r²SCAN+DMFT at 600 K, paramagnetic predicts that O4PbTi in I41md has a highest DMFT-calculated instantaneous local moment along the quantization axis of 1.11 μB, a largest long-time local moment (z component, paramagnetic DMFT) of 0.05 μB and a DMFT band gap in the paramagnetic phase of 2.4 eV. r²SCAN+rVV10 gives the (010) face of BiBrO2Ra in Cmcm an E_vac − E_VBM of 6.32 eV. r²SCAN gives the (103) face of AcGa3Ni in I4mm (no spin) a surface energy per unit area of 1.16 J/m^2. As measured, CuFNbO3 (P-1) has a volume of 12.44 Å³/atom (diffraction). r²SCAN+U gives CuFNbO3 in P-1 an average volume per atom of 12.5 A^3/atom. Experiment gives Ga2MnS4 (I-4) a band gap of 3.47 eV (single crystal, in the basal plane, spectroscopic ellipsometry). r²SCAN+DMFT at 600 K, paramagnetic predicts that defect chalcopyrite Ga2MnS4 has a highest DMFT-calculated instantaneous local moment along the quantization axis of 4.77 μB, a largest long-time local moment (z component, paramagnetic DMFT) of 4.74 μB and a DMFT band gap in the paramagnetic phase of 2.97 eV. the RPA on a reaction (on r²SCAN's orbitals) predicts that AgBiP2S6 in P-1 has a RPA-calculated energy change on liberating solid sulfur of 0.48 eV per S atom. r²SCAN predicts that AgNaS5 in P2/c has a density of 2.85 g/cm³, an energy above the convex hull of competing phases of 44 meV per atom and a crystal binding energy relative to isolated atoms of 2.97 eV per atom. r²SCAN predicts that the (12-34) face of Cu2GaSc3 in P-3m1 has a WF of 3.49 eV.